Simulation summary

PBEsol run on Si₃Sn₅ (P4̄3m) (remark: without LO-TO splitting) finished: highest optical phonon frequency at Γ = 326 cm⁻¹
r2SCAN run on AlBNP (P3m1), -3% [11̄00] uniaxial strain (remark: without LO-TO splitting) finished: highest optical phonon frequency at Γ = 846 cm⁻¹
PBEsol run on AgH₆KRbRh (P3m1) (remark: without LO-TO splitting) finished: highest optical phonon frequency at Γ = 1828 cm⁻¹
LDA run on CsHKSb (P3m1) (remark: without LO-TO splitting) finished: highest optical phonon frequency at Γ = 1531 cm⁻¹
PBEsol run on KLi2CuO2 (I4/mmm) (remark: without LO-TO splitting) finished: highest optical phonon frequency at Γ = 635 cm⁻¹
rVV10 run on Mo₂STe₃ (P3̄m1), (0001) in-plane biaxial strain of -3%, no out-of-plane cell relaxation (remark: without LO-TO splitting) finished: highest optical phonon frequency at Γ = 393 cm⁻¹
r2SCAN run on GaInO₈W₂ (Imm2) (remark: without LO-TO splitting) finished: highest optical phonon frequency at Γ = 771 cm⁻¹
HSE06+D3(BJ) run on NbCdBr4 (C2/m) (remark: without LO-TO splitting) finished: highest optical phonon frequency at Γ = 264 cm⁻¹
HSE06 run on BaP₂Rh₂ (I4/mmm) (remark: without LO-TO splitting) finished: highest optical phonon frequency at Γ = 403 cm⁻¹
HSE06 run on chalcopyrite zinc germanium diphosphide (I4̄2d), ε_biax = -0.5% in the (110) plane (remark: without LO-TO splitting) finished: highest optical phonon frequency at Γ = 406 cm⁻¹ [measured: unstrained ZnGeP2 (I-42d): highest zone-centre phonon = 399 cm⁻¹ (optical phonon spectroscopy)]
PBEsol run on Zr2AuZn (P4/mmm) (remark: without LO-TO splitting) finished: highest optical phonon frequency at Γ = 187 cm⁻¹
PET-MAD-S 1.6 (machine-learned potential) run on Cd4BeTe5 (Imm2) (remark: without LO-TO splitting) finished: highest optical phonon frequency at Γ = 427 cm⁻¹